DFT results

LAK run on Co₃CuAl₄ (P2/m), uniaxial strain ε = +1.2% along [001] finished: N(E) within ~0.2 eV of E_F = 0.480 states/eV per atom
r²SCAN run on FeS (P6̄m2), pressurized to 3 GPa (remark: not the ground state) finished: N(E) within ~0.2 eV of E_F = 0.493 states/eV per atom, Fermi-surface average of v_F = 2.547 10⁵ m/s, spin polarisation in the vicinity of the Fermi level = -7.63 %, highest spin moment of any atom = 3.466 Bohr magnetons [experimental value: FeS (P-62c) at ambient pressure: ordered moment = 3.21 μB (for Fe)]
PBEsol+SOC run on Co₂Pt₇ (P3̄1m) finished: N(E) within ~0.2 eV of E_F = 1.163 states/eV per atom, highest spin moment of any atom = 1.988 Bohr magnetons, magnitude of the largest atomic orbital magnetic moment = 0.108 Bohr magnetons
GGA-PBEsol run on RuIrNi₃Al₅ (P4mm), +3% equibiaxial strain in (001) finished: N(E) within ~0.2 eV of E_F = 0.348 states/eV per atom, mean in-plane stress σ_∥ (positive = tensile) = 6.597 GPa
GGA-PBEsol run on WB₄ (Immm), shear strain of +2.25% between the [100] and [010] directions finished: N(E) within ~0.2 eV of E_F = 0.084 states/eV per atom, strain energy E_s = 4.053 meV atom⁻¹, shear stress = 6.819 GPa
HSE06 run on Pd₇Cd (Fm3̄m), (110)-plane biaxial strain: +2.4%, cell clamped out of plane finished: N(E) within ~0.2 eV of E_F = 1.139 states/eV per atom, strain energy E_s = 17.56 meV atom⁻¹, mean in-plane stress σ_∥ (positive = tensile) = 7.046 GPa
optB86b-vdW run on Ce₂AsCl₂I (P4mm) finished: N(E) within ~0.2 eV of E_F = 2.444 states/eV per atom, spin polarisation in the vicinity of the Fermi level = 96.13 %, highest spin moment of any atom = 0.996 Bohr magnetons
LAK run on CaNi₂AlAs (I4̄m2) finished: N(E) within ~0.2 eV of E_F = 0.503 states/eV per atom
LDA (VWN) run on Ru₉Ni (P6̄m2), -3.6% equibiaxial strain in (0001) (remark: doubtful: the k-mesh, or the interpolation on it, may be too coarse) finished: N(E) within ~0.2 eV of E_F = 0.880 states/eV per atom
r²SCAN run on CaPdInGe (R3m) finished: N(E) within ~0.2 eV of E_F = 0.408 states/eV per atom, Fermi-surface average of v_F = 6.729 10⁵ m/s
r²SCAN run on Zr₂Ta₂C₃ (C2/m) finished: N(E) within ~0.2 eV of E_F = 0.281 states/eV per atom
HSE06 run on Sc₅PtAu₄ (P4/mmm) finished: N(E) within ~0.2 eV of E_F = 0.439 states/eV per atom
r²SCAN+SOC run on BaNbS₃ (Pm3̄m), (001)-plane biaxial strain: +1.5%, cell clamped out of plane finished: N(E) within ~0.2 eV of E_F = 0.293 states/eV per atom, strain energy E_s = 6.447 meV atom⁻¹, mean in-plane stress σ_∥ (positive = tensile) = 2.907 GPa
BLYP run on InScPt₂Ga₂ (P3̄m1), pressurized to 7.5 GPa finished: N(E) within ~0.2 eV of E_F = 0.443 states/eV per atom
r²SCAN run on Y₄Zn₃Ga (R3̄m), pressurized to 1 GPa finished: N(E) within ~0.2 eV of E_F = 0.769 states/eV per atom
GGA-PBEsol run on RbSbV₂O₆ (I4̄2m), pressurized to 9 GPa finished: N(E) within ~0.2 eV of E_F = 0.399 states/eV per atom, spin polarisation in the vicinity of the Fermi level = -2.14 %, highest spin moment of any atom = 0.119 Bohr magnetons